Simulation summary

## Ba3SnCl2, (010)-oriented film, about 10 Å thick, orientation given in the ordered crystal's axes, with calcium in place of the outermost barium
HSE06 results
calculated electronic band gap: 0.45 eV

## Zn3S2Se (space group Cmc21), (110) surface plane, 11.3 Å thick
HSE06 results
EA: 3.30 eV

## TaMn2Ge (space group P4/mmm), Pb_Ta, sublattice concentration 1/8
PBEsol results
a-axis lattice constant: 4.121 Å
length of lattice vector c: 3.061 Å
average distance from the dopant site to its 8 nearest neighbors: 2.615 Å
relative change in volume per atom: 1.452 %

## Ti5Pt3 (space group Cmmm)
LAK results
calculated electronic band gap: 0.00 eV

## Ba3RaTe4 (space group Pm-3m)
mTASK results
CBM effective mass: 0.41 mₑ

## YPd2Al3 (space group P6/mmm), neutral Y vacancy, 54-atom cell
PBEsol results
density of states within about 0.4 eV of the Fermi energy: 0.446 states/eV per atom

## Cd3ZnHg2O6 (space group C2/m)
r2SCAN results
average distance between Hg and its 2 nearest neighbours: 2.038 Å
average distance between Zn and its 2 nearest neighbours: 1.826 Å

## HfNb2Ti3C6 (space group C2/m), B_C (site 2 of 2), sublattice concentration 1/18
r²SCAN+SOC results
density of states within about 0.4 eV of the Fermi energy: 0.251 states/eV per atom

## Na2MnSnBr6 (space group R3)
rVV10 results
largest local spin magnetic moment μ_spin: 4.380 μB

## NaScAsPO7 (space group P1)
MACE-MPA-0 (machine-learned potential) results
shear modulus (VRH average): 47.17 GPa
Hill Young's modulus E_H: 121.8 GPa
highest zone-center phonon frequency of the computed cell: 1022 cm-1
mixing energy relative to NaScAs2O7 and NaScP2O7 in the C2 structure: -1.158 meV per atom
Poisson's ratio (Hill): 0.291
longitudinal sound speed in the polycrystalline material: 6.911 km s⁻¹

## V8Pt, (101)-oriented film, ~11 Å thick ({310} of the parent cubic lattice)
HSEsol results
remark: doubtful: this k-mesh is coarse for a metal
E_vac − E_F: 3.80 eV

## NbMo3S7Se (space group Pm), Bi_Mo (next to 6 S), sublattice concentration 1/6
GFN1-xTB (tight binding) results
remark: doubtful: it relaxed to a cell whose proportions differ from the given one's by over 8%
density of states within about 0.4 eV of the Fermi energy: 0.313 states/eV per atom

## ZrSnS2Se2 (space group Pmn21), ultrathin sheet, 3 ML
HISS results
calculated lowest direct bandgap: 1.707 eV

## MgHg2Zn2Te5 (space group I-4m2), Al_Mg, sublattice concentration 1/5
PBEsol results
remark: doubtful
ΔE_sub: 1.42 eV

## La3Au2Si4 (space group C2/m)
WC results
calculated electronic band gap: 0.00 eV

## CoC6N6H8O2 (space group C2/m)
rVV10 results
largest local spin magnetic moment μ_spin: 2.575 μB

## Li4IrO5 (space group I4/m)
SevenNet-0 (machine-learned potential) results
remark: doubtful: it relaxed to a cell whose proportions differ from the given one's by over 8%
shear modulus (VRH average): 23.60 GPa
Hill Young's modulus E_H: 61.54 GPa
elastic constant C11: 58.59 GPa
elastic constant C12: 35.02 GPa
elastic constant C13: 79.69 GPa
elastic constant C33: 173.4 GPa

## HfVO4 (space group Pmc21)
LDA+U results
largest local spin magnetic moment μ_spin: 1.034 μB

## SrCuRhSb2 (space group P4/nmm), (100) surface plane, 9.1 Å thick
r2SCAN results
density of states within about 0.2 eV of the Fermi energy: 0.459 states/eV per atom

## La2Zn4SnGe3 (space group P-4m2), neutral Ge vacancy (5-fold site), 30-atom cell, from the pure elements
PBEsol results
formation enthalpy: 0.02 eV

## ZrCu3 (space group C2/m), neutral B_i, 36 atoms/cell
PBEsol results
density of states within about 0.4 eV of the Fermi energy: 0.800 states/eV per atom

## orthorhombic SiP2 (space group Pnma), ultrathin sheet, 1 monolayer
LDA results
EA: 4.55 eV

## Pt2AuGa2 (space group P4/mbm), (100) surface plane, 14.8 Å thick
HSE06 results
density of states within about 0.2 eV of the Fermi energy: 0.214 states/eV per atom

## Y8P4TeSe3 (space group Imm2)
PET-MAD-S 1.6 (machine-learned potential) results
mean atomic volume: 24.5 Å3/atom

## NaSrBi (space group P-62m), (10-10) surface plane, 14.4 Å thick
PBEsol results
surface energy per unit area: 0.62 J m-2

## WMoGeSi3 (space group P4mm), Ga_Si (next to 4 Ge, 1 Mo, 1 Si and 4 W), sublattice concentration 1/12
r2SCAN results
ΔE_sub: 0.40 eV

## α-WB
r2SCAN results
mean atomic volume: 10.4 Å3/atom
experimental value: volume = 10.27 Å³/atom (diffraction)

## TaSnS4 (space group P21/m), ultrathin sheet, 1 monolayer
HSE06+D3(BJ) results
calculated electronic band gap: 0.00 eV

## HgSe (space group Pmmn)
HISS+SOC results
calculated electronic band gap: 0.55 eV
experimental value: HgSe (F-43m): band gap = 0.0 eV (zero-gap material)

## K2Ni3S4 (space group Fddd), (010) surface, 5.0 Å film
PBEsol results
surface energy per unit area: 0.88 J m-2

## WPd2 (space group I4/mmm)
HSE06 results
density of states within about 0.4 eV of the Fermi energy: 0.538 states/eV per atom

## YLuO3 (space group R3c), neutral V_Lu, 30 atoms/cell
MS1 results
calculated widest DOS gap near the Fermi level E_F: 3.369 eV
calculated HOMO-LUMO energy gap ΔE_HL: 0.582 eV